Calculated properties

* Sr2FeTaO6 in #123: mBEEF mean atomic volume 12.8 Å³ per atom [experiment: Sr2FeTaO6 (P21/c): volume = 12.57 Å³/atom (diffraction)]
* FeAlSi2 in #63: PBEsol mean atomic volume 12.9 Å³ per atom
* TaPtS2Se2 in #10: r2SCAN+D3(BJ) mean atomic volume 21.1 Å³ per atom
* TiRhAgAl in #119: LDA mean atomic volume 14.6 Å³ per atom